compound; space group; case; method; remark; result; expt.
MgGeTi2O6; R3; -; SevenNet-l3i5 (machine-learned potential); -; lowest optical phonon at the zone centre (negative if imaginary) -123.5 cm⁻¹; -
In3Se2S; -; sheet, +1% biaxial strain in its plane; PBEsol; doubtful; ionization energy 6.13 eV; -
rhombohedral BaTiO3; -; -1.5% uniaxial strain along [0001]; PW91; -; hole mass (harmonic mean over directions) 1.248 m_e; -
SiC; P-6m2; -; r²SCAN; -; volume 9.0 Å³/atom; SiC (R3m): volume 10.33 Å³/atom (diffraction)
LuOF; R-3m; -; HSE03; -; theoretical band gap 6.69 eV; -
ordered Si0.5Ge0.5; P3m1; +2% biaxial strain in the (10-10) plane; GW (G0W0@LDA); -; theoretical smallest direct gap 1.020 eV; -
Ba2PbSnO6; P4/mmm; +1.5% biaxial strain in the (001) plane; PBE; -; "lattice constant a 4.338 Å; lattice constant c 8.498 Å; density 7.233 g/cm³; mean distance to the nearest neighbour 2.299 Å; shortest distance from Sn to its first shell of neighbours 2.046 Å; longest distance from Sn to its first shell of neighbours 2.169 Å"; -
Ga3PAs2; Pmm2; +1% biaxial strain in the (100) plane; LDA; -; mean electron mass 0.04 m_e; -
CsCl-type ScRu; -; -; PET-OMat-S (machine-learned potential); -; volume 16.6 Å³/atom; volume 16.43 Å³/atom (diffraction)
Pt2GaSb; Pmn21; +2.4% biaxial strain in the (001) plane; WC; -; theoretical band gap 0.00 eV; -
Co2Ge; P63/mmc; at 15 GPa; PBEsol; -; density of states within about 0.2 eV of the Fermi level 0.932 states/eV per atom; -
NaTaO3; R3c; -; LAK; -; energy of formation -3.01 eV/atom; NaTaO3 (orthorhombic perovskite, Pnma): formation enthalpy -2.856 eV/atom (powder, 298 K, oxide melt solution calorimetry with thermochemical cycle)
ordered GaAs0.75Sb0.25; Cm; +1.5% biaxial strain in the (001) plane; GFN1-xTB (tight binding); -; "energy relative to the unstrained cell 3.162 meV/atom; mean in-plane stress, positive in tension 1.299 GPa"; -
Hf2GeSiO8; I-4; -2% biaxial strain in the (100) plane; PBE; -; "lattice constant c 10.35 Å; density 8.123 g/cm³; mean distance to the nearest neighbour 1.791 Å; shortest distance from O to its first shell of neighbours 1.664 Å; longest distance from O to its first shell of neighbours 1.780 Å; strain normal to the (100) plane 1.587 %"; -
CdMg2ZnO4; Amm2; -; PBEsol; -; longest distance from Zn to its first shell of neighbours 2.030 Å; -
TiGe; Fm-3m; -; PBEsol; -; "elastic constant C44 5.40 GPa; Poisson's ratio (Hill average) 0.387"; -